Calculated properties

Q: What does our DFT code (PBEsol) give for Si: the Si(001) surface with 6 O added, structure 4f76a1?
A: The energy change from the start is -6.91 eV.

Task: estimate the GGA-PBEsol result for the In4As3P structure.
Answer: formation enthalpy from the binaries 4.3 meV per atom

Q: What does r²SCAN give for Ce3Ta2N6 in I4/mmm?
A: The ΔE_f is -1.62 eV per atom.

Task: estimate the HSE result for LiOH·H2O in C2/m.
Answer: calculated lowest direct bandgap 6.88 eV

Task: estimate the HSE (25% exact exchange, 33% in cubic BN) defect energies in mass action result for a crystal of BAs grown at anion share 0.6 and a temperature of 900 °C, with beryllium doping of 10^19.62 per cm³.
Answer: log₁₀(p/cm⁻³) 19.62, log10 concentration at the solubility limit (at./cm³) 19.01 and supersaturation of the dopant 0.291 eV

Q: What does r²SCAN give for MoAl3 in P63/mmc?
A: The magnetization M is 0.00 μB/atom.

Q: What does r²SCAN give for CrNiP in Pnma?
A: The volume is 11.8 A^3/atom.

Q: What does r²SCAN give for Co2NiAl3 in P-3m1?
A: The magnetization M is 0.26 μB/atom.

Task: estimate the r²SCAN result for ZrZn in Pm-3m.
Answer: D_calc 7.09 g/cm^3, formation energy ΔE_cp relative to the most competing phases -30 meV per atom, cohesion energy 3.90 eV per atom and DOS at E_F 0.16 per eV per atom

Q: What does HSE give for SrSbF5 in Pbcm?
A: The calculated lowest direct bandgap is 6.33 eV and the calculated band gap with SOC is 6.13 eV.

Q: What does r²SCAN give for GeSi6C7 in Cmc21?
A: The D_calc is 3.66 g/cm^3, the formation energy ΔE_cp relative to the most competing phases is 62 meV per atom and the cohesion energy is 6.28 eV per atom.

Q: What does PBEsol ΔSCF, scaled to measurement give for SrCaSi2N4 in I-4?
A: The estimated E_abs (Ce³⁺, lowest 4f→5d) is 2.73 eV.

Q: What does r2SCAN+rVV10 give for Li2ZnS2 in P3m1?
A: The ΔE_f is -1.26 eV per atom.

Q: What does r2SCAN+rVV10 give for a CsTa3SnSb4(0001) slab in P6/mmm (alternative slab cut)?
A: The surface energy is 0.33 J m-2.

Task: estimate the r2SCAN+rVV10 result for CsCl-type CsBr in Pm-3m.
Answer: volume 38.7 A^3/atom

Q: What does r²SCAN give for Ta6AsSe in P21/m?
A: The ΔE_f is -0.34 eV per atom.

Task: estimate the VASP (PBEsol with hybrid band edges) result for a solid solution of 40% Si in Ge grown at 900 °C and containing 10^18.6 Ga dopant atoms per cm³ (remark: an upper limit).
Answer: log10 of the compensating charge concentration in cm⁻³ 12

Task: estimate the r2SCAN+U result for ordered W0.5Mo0.5O3 in R3.
Answer: volume 13.4 A^3/atom

Task: estimate the r²SCAN result for BaPbTi2O6 in R3m.
Answer: magnetization M 0.00 μB/atom

Task: estimate the r2SCAN+rVV10 result for Li3LuI6 in C2/m.
Answer: magnetization M 0.00 μB/atom

Task: estimate the optB86b-vdW result for Tl3GaS3 in C2/c.
Answer: ΔE_f -0.52 eV per atom

Task: estimate the r2SCAN hyperfine tensors in a cluster-correlation expansion (single nuclei) result for NV (charge state −1) in diamond with a C-13 isotope fraction of 2.5% under an applied strain of (+1, +1, +1)%.
Answer: spin dephasing time T_2* 0.468 µs

Q: What does HSE give for LuAgTe2 in R-3m?
A: The calculated lowest direct bandgap is 2.53 eV.

Q: What does GGA-PBE give for LaIr3Al2 in P6/mmm?
A: The D_calc is 11.95 g/cm^3, the formation energy ΔE_cp relative to the most competing phases is 14 meV per atom, the cohesion energy is 6.35 eV per atom and the DOS at E_F is 0.65 per eV per atom.

Task: estimate the r²SCAN result for RaPd2P2 in P4/mmm.
Answer: ΔE_f -0.84 eV per atom

Task: estimate the r²SCAN result for Hf3Nb3Sn2 in R32.
Answer: magnetization M 0.00 μB/atom

Q: What does our DFT code (PBEsol) give for GaN: GaN with 2 Mg added, and 2 Ga and 1 N removed, in charge state −1, structure d4ff64?
A: The energy change from the start is -0.90 eV.

Task: estimate the r2SCAN+rVV10 result for ZrSiS in P4/nmm.
Answer: volume 17.0 A^3/atom
When it is measured, the volume is 16.95 Å³/atom (diffraction).

Task: estimate the r²SCAN result for the (110) surface of Heusler Ni2HfAl in Fm-3m (no spin).
Answer: WF 4.10 eV

Task: estimate the DFT-LDA result for CdSc2O4 in Fd-3m.
Answer: calculated E_g 2.91 eV

Q: What does r2SCAN+rVV10 give for TlBiO2(NO3)2 in I212121?
A: The volume is 11.8 A^3/atom.

Task: estimate the PET-MAD, on a structure that it relaxed and DFT didn't result for an ErNi2Ge2(103) slab in I4/mmm.
Answer: ΔE_ads of C* (MLFF energy, MLFF-optimised geometry) 2.75 eV, ΔE_ads of CH3 (ML potential for both geometry optimisation and energy) 0.51 eV and carbon adsorption energy minus CH3 adsorption energy, relaxed and evaluated with a machine-learning interatomic potential 2.25 eV